full-Heusler FeCo₂Ge (at 5 GPa) was studied in DFT-PBE, where its magnetic moment equals 1.37 μB per atom. In the lab, FeCo2Ge (full-Heusler, Fm-3m) at ambient pressure shows a saturation moment per atom of 1.425 μB.